{"formula": "strontium ruthenium oxide SrRuO3", "sg": "Pnma, No. 62", "case": "under biaxial strain of +2.4% in the (100) plane, other dimensions fixed", "xc": "r2SCAN", "strain energy Es [meV atom⁻¹]": 16.74, "average in-plane normal stress (+ tensile, − compressive) [GPa]": 9.142}
{"formula": "Cu2CoSiS4", "sg": "I-42m", "xc": "LDA", "near-Fermi-level density of states (DOS, window half-width ≈ 0.4 eV) [states/eV per atom]": 0.461, "maximum local spin moment [μB]": 1.846}
{"formula": "NiTi", "sg": "P21/m", "case": "-4.5% biaxial strain in the (010) plane, other dimensions held", "xc": "PBE", "lowest zone-centre optic mode frequency (negative when imaginary) [cm^-1]": 160.9}
{"formula": "β-Si3N4", "case": "starting from the P63 structure", "xc": "PBEsol", "heat of formation [eV atom⁻¹]": -1.26, "experimental value": "formation enthalpy = -828 kJ/mol (powder, 298.15 K, fluorine combustion calorimetry)"}